Calculated properties

| formula | space group | system | method | remark | result | observed |
|---|---|---|---|---|---|---|
| orthorhombic HoPS | Pnma, #62 | at 300 K | DFT (r2SCAN) | - | intragranular κ_lat along the a axis (grain size 100 nm) 5.1 W/m·K; grain-interior phonon thermal conductivity parallel to b at 100 nm grain size 6.3 W/m·K; intragrain lattice thermal conductivity along c for a grain size of 100 nm 2.0 W/m·K | - |
| tungsten aluminium boride MAB phase | - | - | DFT (r2SCAN) | - | electron–phonon coupling constant λ 0.25; percentage of the electron-phonon coupling constant λ from the three lowest branches 37 %; SC transition temperature (Tc) 0.00 K; superconducting critical temperature Tc (anisotropic calculation) 0.00 K; Sommerfeld constant γ including the electron-phonon factor (1 + λ) 1.6 mJ/(K² mol of formula units); Fermi-level density of states g(EF) summed over spin 0.18 per eV per atom | - |
| monoclinic C4H8Cl2GeO2 | C2/c, #15 | - | hybrid DFT (HSE06) | - | electronic part of the relative permittivity (εel) 2.85; real part of the refractive index 1.69; Δn 0.041; reflectivity below the band gap 0.066; electronic polarizability αe 17.0 Å³ per formula unit | - |
| hexagonal NaNbS2 | P63/mmc, #194 | positive charge carriers (holes) | HSE06 + SOC | - | Seebeck coefficient α for a doping density of 1e+18/cm³ at 900 K 565 uV/K; Seebeck coefficient α for a doping density of 1e+19/cm³ at 900 K 400 uV/K; Seebeck coefficient α for a doping density of 1e+20/cm³ at 900 K 221 uV/K; Seebeck coefficient α for a doping density of 1e+21/cm³ at 900 K 114 uV/K | - |
| orthorhombic tellurium(IV) oxide | Fdd2, #43 | CB electrons | HSE06 + SOC | - | Seebeck coefficient α for a doping density of 1e+18/cm³ at 300 K -443 uV/K; Seebeck coefficient α for a doping density of 1e+19/cm³ at 300 K -250 uV/K; Seebeck coefficient α for a doping density of 1e+20/cm³ at 300 K -91 uV/K; Seebeck coefficient α for a doping density of 1e+21/cm³ at 300 K -51 uV/K | - |
| La2O2(SeO4) | C2/c | at 300 K | DFT (r2SCAN) | - | lattice component of thermal conductivity (κl) 3.7 W/m·K; lattice thermal conductivity without isotope scattering 3.7 W/m·K; κ_lat (grain size 100 nm) 2.9 W/m·K; phononic thermal diffusivity 1.7 mm²/s; CV/V 2.25 MJ/(m³ K); heat-capacity-weighted anharmonic phonon linewidth as a percentage of frequency 2.1 | - |
| rhombohedral Tl2AgI3 | R-3, #148 | - | r2SCAN+rVV10 and r2SCAN | - | ⟨ħω_LO⟩ 11 meV | - |
| orthorhombic SrGa2Te2Se2 | Cccm, #66 | - | r2SCAN+rVV10 | - | vibrational free energy F_vib at T = 50 K 23 meV per atom; vibrational free energy F_vib at T = 100 K 17 meV per atom; vibrational free energy F_vib at T = 200 K -9 meV per atom; vibrational free energy F_vib at T = 298 K -46 meV per atom; vibrational free energy F_vib at T = 600 K -204 meV per atom; vibrational free energy F_vib at T = 1000 K -472 meV per atom | - |
| rhombohedral CdGa4As4Se | R3m, #160 | - | DFT (r2SCAN) | - | heat of formation -0.5 eV atom⁻¹ | - |
| trigonal CuRhAsO6 | P-31c, #163 | at 600 K | DFT (r2SCAN) | - | frequency at 50% cumulative lattice thermal conductivity for 100 nm grains 97 1/cm; frequency at 90% cumulative lattice thermal conductivity for 100 nm grains 277 1/cm | - |
| Na2PtC2 | P-3m1 | at 600 K | DFT (r2SCAN) | - | a-axis lattice thermal conductivity 1.0 W/m·K; phonon thermal conductivity along b 1.0 W/m·K; LTC along the c-axis 10 W/m·K | - |
| tetragonal AgAlSiO4 | I-4, #82 | - | DFT (r2SCAN) | without LO-TO splitting | highest optical phonon frequency at Γ 978 1/cm | - |
| Ca5Ge2N6 | C2/c | electrons | r2SCAN + SOC | - | Seebeck coefficient α for a doping density of 1e+18/cm³ at 900 K -499 uV/K; Seebeck coefficient α for a doping density of 1e+19/cm³ at 900 K -304 uV/K; Seebeck coefficient α for a doping density of 1e+20/cm³ at 900 K -136 uV/K | - |
| rhombohedral copper chromium disulfide | R3m, #160 | at 300 K | DFT (r2SCAN) | - | lattice component of thermal conductivity (κl) 2.7 W/m·K; lattice thermal conductivity without isotope scattering 2.7 W/m·K; κ_lat (grain size 100 nm) 1.8 W/m·K; phononic thermal diffusivity 1.2 mm²/s; CV/V 2.28 MJ/(m³ K); heat-capacity-weighted anharmonic phonon linewidth as a percentage of frequency 6.0 | thermal conductivity 1.1 W/(m K) (polycrystal, 295 K, less the electrons' part, light flash diffusivity with Dulong-Petit heat capacity) |
| tetragonal europium(II) molybdate | I41/a, #88 | at 300 K | DFT (r2SCAN) | - | lattice component of thermal conductivity (κl) 3.3 W/m·K; lattice thermal conductivity without isotope scattering 3.3 W/m·K; κ_lat (grain size 100 nm) 2.6 W/m·K; phononic thermal diffusivity 1.4 mm²/s; CV/V 2.34 MJ/(m³ K); heat-capacity-weighted anharmonic phonon linewidth as a percentage of frequency 2.3 | - |
| hexagonal Y3AgGeS7 | P63, #173 | - | DFT (r2SCAN) | - | specific isochoric heat capacity cv at T = 298 K 0.406 J/g·K | - |